According to DFT-PBEsol, Ga5P2As2Sb (space group I-4m2) has a hole mass (harmonic mean over directions) of 0.101 m_e, a shear modulus (Hill average) of 43.15 GPa, a Young's modulus (Hill average) of 107.5 GPa, an elastic constant C11 of 136.8 GPa and an elastic constant C12 of 24.54 GPa. According to DFT (LDA), Mn6IrNiN2 (space group P4/mmm) (at 5 GPa) has a density of states within about 0.2 eV of the Fermi level of 1.126 states/eV per atom. At the PBE+U level, KV6O15F (space group Amm2) shows a lattice constant a of 3.681 Å, a lattice constant b of 10.07 Å and a lattice constant c of 14.71 Å. According to DFT-PBEsol, pyrite PdSe2 (under 3 GPa pressure) has a density of states within about 0.4 eV of the Fermi level of 0.552 states/eV per atom. According to DFT-PBEsol, HfTiO4 (space group R-3m) (under 20 GPa pressure) has a volume of 9 Å³/atom. According to DFT-r2SCAN, In2GaAlN4 (space group Pm) has a shortest distance from Al to its first shell of neighbours of 1.861 Å and a longest distance from Al to its first shell of neighbours of 1.983 Å. According to PW91, CO2 (space group P6222) has a volume of 8 Å³/atom. Experimentally, CO2 (Pa-3) has a volume of 14.82 Å³/atom (150 K, diffraction). According to PET-OMAD-S (machine-learned potential), In2SbBi (space group P21/m) (+1.6% biaxial strain in the (001) plane) has a volume of 29 Å³/atom. At the DFT-PBEsol level, Ag2InGaSe4 (space group I-4) (-2.4% biaxial strain in the (110) plane) shows an energy relative to the unstrained cell of 7.922 meV/atom and a mean in-plane stress, positive in tension of -1.982 GPa. At the DFT (LDA) level, Th2AsO2I (space group P4mm) shows a formation energy of -2.8 eV/atom. At the DFT-PBE level, Ni2In3 (space group P-3m1) (+1% isotropic strain within the (0001) plane) (remark: without LO-TO splitting) shows a highest zone-center phonon of 201 cm-1. At the DFT-PBE level, Nb2CN (space group R-3m) (+0.5% isotropic strain within the (10-10) plane) shows a density of states within about 0.2 eV of the Fermi level of 0.314 states/eV per atom and a mean Fermi velocity of 7.357 10⁵ m/s. At the PBE+U level, AgGaVO4 (space group Imma) shows a lattice constant a of 6.158 Å, a lattice constant b of 6.215 Å and a lattice constant c of 8.818 Å. At the MACE-MPA-0 (machine-learned potential) level, Hf5NbC4 (space group P-3m1) shows a volume of 15 Å³/atom. According to rVV10, Pb2ZrNbO6 (space group P4mm) has a density of states within about 0.2 eV of the Fermi level of 0.489 states/eV per atom. At the r2SCAN+rVV10 level, LiTaO3 (space group Pnma) (remark: doubtful: it includes the strain energy of another functional's geometry) shows a formation energy of -2.9 eV/atom. In the lab, LiTaO3 (rhombohedral, R3c) shows a formation enthalpy of -1416 kJ/mol (powder, 298 K, oxide melt solution calorimetry with thermochemical cycle).